Simulation summary

| Compound | Space group | System | Functional | Remark | Result | measured |
|---|---|---|---|---|---|---|
| SiSe2 | P21/c | Sn substituting for Si (site 2 of 2), 1 in 8 | r2SCAN+D3(BJ) | - | computed largest gap near EF 2.040 eV; computed HOMO-LUMO energy gap ΔEHL 2.040 eV | undoped SiSe2 (phase not stated): band gap = 2.4 eV |
| ordered Cd₀.₅Zn₀.₅S | P4̄m2, tetragonal | - | DD-RSH-CAM | - | computed largest gap near EF 3.081 eV; computed HOMO-LUMO energy gap ΔEHL 3.081 eV | - |
| AlB2PAs2 | Imm2 | - | vdW-DF-C09 | - | computed largest gap near EF 0.699 eV; computed HOMO-LUMO energy gap ΔEHL 0.699 eV | - |
| Ca₂F₂Te | I4/mmm, tetragonal | sodium substitutional on calcium, on 1 of 10 sublattice sites | HSE06 | - | computed largest gap near EF 2.158 eV; computed HOMO-LUMO energy gap ΔEHL 0.000 eV | - |
| ordered Cd₀.₇₅Hg₀.₂₅Se₀.₇₅Te₀.₂₅ | P3m1, trigonal | neutral interstitial cadmium, 32 atoms per supercell | HSE06 | - | computed largest gap near EF 0.461 eV; computed HOMO-LUMO energy gap ΔEHL 0.461 eV | - |
| ordered PtS₀.₅Se₁.₅ | - | neutral antisite platinum on the selenium sublattice (site 1 of 2) in a sheet, 24 atoms per supercell | HSE06 | - | computed largest gap near EF 1.918 eV; computed HOMO-LUMO energy gap ΔEHL 1.918 eV | - |
| B3 magnesium telluride | - | - | evGW@r2SCAN | - | computed largest gap near EF 4.056 eV; computed HOMO-LUMO energy gap ΔEHL 4.056 eV | band gap = 3.6 eV |
| Ag₂S₃SnTeZn | P1, triclinic | arsenic substitutional on tellurium, on 1 of 4 sublattice sites | HSE06 | doubtful: a hybrid seldom loses a moment, so this one has probably kept a false state from its start | computed largest gap near EF 0.541 eV; computed HOMO-LUMO energy gap ΔEHL 0.000 eV; net spin magnetisation per cell 0.001 Bohr magnetons; largest local magnetic moment (spin contribution) 0.000 Bohr magnetons | - |
| Mo₃O₈Zn₂ | P6₃mc, hexagonal | chromium substitutional on zinc (4-fold site), on 1 of 4 sublattice sites | HSE06 | doubtful: this method may have relaxed the cell to another structure than the given one | computed largest gap near EF 0.320 eV; computed HOMO-LUMO energy gap ΔEHL 0.108 eV; net spin magnetisation per cell 4 Bohr magnetons; largest local magnetic moment (spin contribution) 2.785 Bohr magnetons | undoped Mo3O8Zn2 (polar hexagonal A2Mo3O8 (kamiokite type), P63mc): band gap = 1.75 eV (single crystal, optical transmittance) |
| 2H-MoTe2 | P63/mmc | Ti substituting for Mo, 1 in 8 | DSH | - | computed largest gap near EF 0.666 eV | undoped MoTe2 (P63/mmc): band gap = 1.0 eV (indirect, bulk) |
| ordered Cs₀.₅K₀.₅ClF | I4mm, tetragonal | barium substitutional on cesium, on 1 of 5 sublattice sites | BEEF-vdW | - | computed largest gap near EF 1.034 eV; computed HOMO-LUMO energy gap ΔEHL 1.034 eV | - |
| SSb₂Se₂ | R3m, rhombohedral | arsenic substitutional on sulfur, on 1 of 7 sublattice sites | r2SCAN+D3(BJ) | - | computed largest gap near EF 0.396 eV; computed HOMO-LUMO energy gap ΔEHL 0.000 eV | SSb2Se2 (alloy, Pnma): band gap = 1.25 eV (nanostructure, optical absorption) |